{"formula": "orthorhombic Ti2PbCaO5S", "sg": "Amm2", "xc": "DFT-PBE", "formation energy [eV/atom]": -2.5}
{"formula": "TiNb2N3", "sg": "Immm", "case": "+2% uniaxial strain along [001]", "xc": "DFT (r2SCAN)", "density of states within about 0.2 eV of the Fermi level [states/eV per atom]": 0.408, "energy relative to the unstrained cell [meV/atom]": 4.297, "uniaxial stress, positive in tension [GPa]": 6.479}
{"formula": "monoclinic PbSiGe2", "sg": "Cm", "xc": "DFT-PBEsol", "volume [Å³/atom]": 27}
{"formula": "tetragonal GdOBr", "sg": "P4/nmm", "case": "(001) in-plane biaxial strain of -3%, no out-of-plane cell relaxation", "xc": "hybrid DFT (HSE06)", "magnetic moment [μB/atom]": 2.3}
{"formula": "trigonal AgNaCl2", "sg": "P-3m1", "case": "biaxial ε∥ = -1.5%, (0001) plane", "xc": "DFT-PBEsol", "strain normal to the (0001) plane [%]": 1.992}
{"formula": "Sr3ZrIrO7", "sg": "I4mm", "xc": "hybrid DFT (HSE06)", "magnetic moment [μB/atom]": 0.1}
{"formula": "orthorhombic TiBaO3", "sg": "Amm2", "observed": "a = 3.99, b = 5.669, c = 5.682 Å (diffraction, on the paper's own axes); TiBaO3 (perovskite, P4mm): density 6 g/cm³ (approximate)", "xc": "DFT-PBEsol", "lattice constant a [Å]": 3.961, "lattice constant b [Å]": 5.684, "lattice constant c [Å]": 5.706, "density [g/cm³]": 6.028, "mean distance to the nearest neighbour [Å]": 2.071, "shortest distance from Ti to its first shell of neighbours [Å]": 1.867}
{"formula": "monoclinic NiTiHf2Si4", "sg": "Pm", "case": "shear strain of +1.8% between the [100] and [010] directions", "xc": "DFT (r2SCAN)", "density of states within about 0.2 eV of the Fermi level [states/eV per atom]": 0.518, "energy relative to the unstrained cell [meV/atom]": 1.391, "shear stress [GPa]": 1.576}